{"compound": "Na2OsO4", "space_group": "P-62m", "method": "DFT-PBE", "unit-cell parameter a [Å]": 9.696, "unit-cell edge length c [Å]": 3.198, "crystal density [g/cm³]": 5.743, "mean nearest-neighbour (NN) spacing [Å]": 2.044, "experiment": "a = 9.613, c = 3.157 Å (hexagonal, powder, 300 K, synchrotron XRD)"}
{"compound": "HfSnSe2Te2", "space_group": "Pm", "system": "+2.4% biaxial strain in the (100) plane", "method": "r²SCAN+D3(BJ)", "unit-cell parameter a [Å]": 6.436, "lattice constant b [Å]": 3.923, "unit-cell edge length c [Å]": 7.152, "crystal density [g/cm³]": 6.532, "mean nearest-neighbour (NN) spacing [Å]": 2.753, "shortest Te–neighbor distance in the first coordination shell [Å]": 2.922}
{"compound": "YScPb", "space_group": "I4/mmm", "system": "-0.75% biaxial strain in the (001) plane", "method": "DFT-PBE", "unit-cell parameter a [Å]": 4.460, "unit-cell edge length c [Å]": 16.41, "crystal density [g/cm³]": 6.941, "mean nearest-neighbour (NN) spacing [Å]": 3.141, "shortest Y–neighbor distance in the first coordination shell [Å]": 3.198, "longest center-to-vertex distance in the Y coordination polyhedron [Å]": 3.607}
{"compound": "Ti3C2Ge", "space_group": "P63/mmc", "system": "-1.5% biaxial strain in the (0001) plane", "method": "DFT-PBEsol", "unit-cell parameter a [Å]": 3.018, "unit-cell edge length c [Å]": 17.87, "crystal density [g/cm³]": 5.661, "mean nearest-neighbour (NN) spacing [Å]": 2.187, "shortest C–neighbor distance in the first coordination shell [Å]": 2.059, "longest center-to-vertex distance in the C coordination polyhedron [Å]": 2.159, "experiment": "unstrained Ti3C2Ge (312 MAX phase, P63/mmc): density = 5.6 g/cm³; unstrained Ti3C2Ge (P63/mmc): a = 3.09, c = 17.76 Å"}
{"compound": "ZrHfC₂", "space_group": "R3̄m", "method": "DFT-PBEsol", "unit-cell parameter a [Å]": 3.280, "unit-cell edge length c [Å]": 16.07, "crystal density [g/cm³]": 9.771, "mean nearest-neighbour (NN) spacing [Å]": 2.315}
{"compound": "Ni4GeSi3", "space_group": "Amm2", "system": "-0.75% biaxial strain in the (001) plane", "method": "DFT-r2SCAN", "unit-cell parameter a [Å]": 3.183, "lattice constant b [Å]": 6.218, "unit-cell edge length c [Å]": 9.418, "crystal density [g/cm³]": 6.977, "mean nearest-neighbour (NN) spacing [Å]": 2.338, "shortest Ni–neighbor distance in the first coordination shell [Å]": 2.326}
{"compound": "Ge₂SbGaTe₅", "space_group": "P3m1", "method": "rev-vdW-DF2", "unit-cell parameter a [Å]": 4.195, "unit-cell edge length c [Å]": 16.77, "crystal density [g/cm³]": 6.333, "mean nearest-neighbour (NN) spacing [Å]": 2.928, "shortest Sb–neighbor distance in the first coordination shell [Å]": 3.002, "longest center-to-vertex distance in the Sb coordination polyhedron [Å]": 3.186}
{"compound": "LaScNb2O8", "space_group": "I-4", "method": "DFT-PBEsol", "unit-cell parameter a [Å]": 5.187, "unit-cell edge length c [Å]": 10.91, "crystal density [g/cm³]": 5.628, "mean nearest-neighbour (NN) spacing [Å]": 1.951, "shortest Nb–neighbor distance in the first coordination shell [Å]": 1.873, "longest center-to-vertex distance in the Nb coordination polyhedron [Å]": 1.877}
{"compound": "Mo₂WTaS₈", "space_group": "Imm2", "system": "+3.6% (010) biaxial strain", "method": "r²SCAN+D3(BJ)", "unit-cell parameter a [Å]": 3.326, "lattice constant b [Å]": 24.23, "unit-cell edge length c [Å]": 5.767, "crystal density [g/cm³]": 5.811, "mean nearest-neighbour (NN) spacing [Å]": 2.438, "shortest Ta–neighbor distance in the first coordination shell [Å]": 2.459}
{"compound": "Sn₂Ag₃Ni₃", "space_group": "P4mm", "method": "DFT-PBEsol", "unit-cell parameter a [Å]": 4.016, "unit-cell edge length c [Å]": 7.553, "crystal density [g/cm³]": 10.05, "mean nearest-neighbour (NN) spacing [Å]": 2.646, "shortest Sn–neighbor distance in the first coordination shell [Å]": 2.553, "longest center-to-vertex distance in the Sn coordination polyhedron [Å]": 3.200}
{"compound": "MoNb₃Ta₂C₆", "space_group": "P3m1", "method": "DFT-PBEsol", "unit-cell parameter a [Å]": 3.133, "unit-cell edge length c [Å]": 15.30, "crystal density [g/cm³]": 10.32, "mean nearest-neighbour (NN) spacing [Å]": 2.206}
{"compound": "MgTi11Si8", "space_group": "P4/m", "method": "DFT-PBE", "unit-cell parameter a [Å]": 6.709, "unit-cell edge length c [Å]": 6.862, "crystal density [g/cm³]": 4.170, "mean nearest-neighbour (NN) spacing [Å]": 2.510, "shortest Si–neighbor distance in the first coordination shell [Å]": 2.373, "longest center-to-vertex distance in the Si coordination polyhedron [Å]": 2.693}
{"compound": "CdSiP₂", "space_group": "P4̄m2", "system": "P = 2 GPa", "method": "DFT-PBE", "unit-cell parameter a [Å]": 3.776, "unit-cell edge length c [Å]": 5.938, "crystal density [g/cm³]": 3.970, "mean nearest-neighbour (NN) spacing [Å]": 2.346, "average nearest-neighbor distance at the 4-coordinate Si site [Å]": 2.286, "experiment": "CdSiP2 (chalcopyrite, I-42d) at ambient pressure: density = 4 g/cm³"}
{"compound": "Sr4Y2Fe2O9", "space_group": "Fmmm", "method": "PBE+U", "unit-cell parameter a [Å]": 8.571, "lattice constant b [Å]": 8.776, "unit-cell edge length c [Å]": 15.65}
{"compound": "Mo₃WTe₈", "space_group": "Imm2", "method": "r²SCAN+rVV10", "unit-cell parameter a [Å]": 3.546, "lattice constant b [Å]": 28.42, "unit-cell edge length c [Å]": 6.143, "crystal density [g/cm³]": 8.007, "mean nearest-neighbour (NN) spacing [Å]": 2.724, "shortest W–neighbor distance in the first coordination shell [Å]": 2.723}
{"compound": "NbTiO₄", "space_group": "I4̄m2", "method": "DFT-PBE", "unit-cell parameter a [Å]": 3.929, "unit-cell edge length c [Å]": 9.766, "crystal density [g/cm³]": 4.510, "mean nearest-neighbour (NN) spacing [Å]": 2.007, "shortest Nb–neighbor distance in the first coordination shell [Å]": 2.006, "longest center-to-vertex distance in the Nb coordination polyhedron [Å]": 2.027}